First-principles data

CdPd3 in I4/mmm, #139 was studied in r2SCAN, where its λ⟨ω²⟩ equals 32 meV² and its logarithmic moment ω_log of the Eliashberg spectral function at the r2SCAN level equals 12.3 meV.
Within r²SCAN+rVV10, Bi3Li in P4/mmm, #123 is found to have an enthalpy of formation of -0.2 eV/atom.
Within HSE06, PbSe2 in I4/mcm, #140 is found to have a calculated band-gap energy of 0.1 eV.
ZrBeF6 in Fm-3m, #225 was studied in r2SCAN, where its enthalpy of formation equals -3.7 eV/atom.
Within HSE06, AcBiO2Se in Amm2 is found to have a calculated band-gap energy of 2.1 eV.
Within r2SCAN, Al2HgS4 in I-4, #82 is found to have an enthalpy of formation of -1.0 eV/atom.
chalcopyrite GaAgS2 in I-42d, #122 was studied in HSE06, where its calculated band-gap energy equals 2.3 eV. In the lab, it shows a band gap of 2.7 eV (77 K, photoluminescence excitation).
Within r2SCAN, FeH in F-43m, #216 is found to have a mean atomic volume of 7 Å³/atom.
Rh2S3 in R-3c, #167 (temperature: 300) was studied in Boltzmann equation in r²SCAN, where its r2SCAN direction-averaged lattice thermal conductivity κ_L at room temperature equals 25.8 W/m·K.
Within r2SCAN, SnRh2Li in Fm-3m, #225 is found to have an enthalpy of formation of -0.6 eV/atom.
CsCl-type ThTe (wavelength: 633, thickness: 10) was studied in r²SCAN+rVV10, where its chroma C* equals 14, its flat-surface solar absorptance equals 50 %, its light transmittance τ_v of a layer of thickness 10 nm under daylight illumination equals 45 %, its width of the spectral range with hyperbolic behavior equals 0.00 eV and its 633 nm reflectivity contrast between light polarizations equals 0 points.
Within r2SCAN, BaAl2O7B2 in R32, #155 is found to have an average electron effective mass of 0.55 m₀.
M'-TaLuO4 was studied in r2SCAN, where its calculated density equals 9.73 g/cm3 and its energy above the lowest-energy combination of other phases equals -63 meV atom⁻¹. Experiment gives TaLuO4 (phase not stated) a density of 9.75 g/cm³.
Within r²SCAN+rVV10, SbOCl in P2_1/c, #14 is found to have a net magnetization of 0.0 Bohr magnetons per atom.
RbBF4 in F-43m was studied in HSE06, where its calculated band-gap energy equals 9.4 eV.
AcPb2SrO6 in Imm2, #44 was studied in PBE, where its calculated density equals 8.35 g/cm3, its energy above the lowest-energy combination of other phases equals 79 meV atom⁻¹, its cohesive energy (E_coh) equals 4.88 eV/atom and its DOS(E_F) equals 0.12 per eV per atom.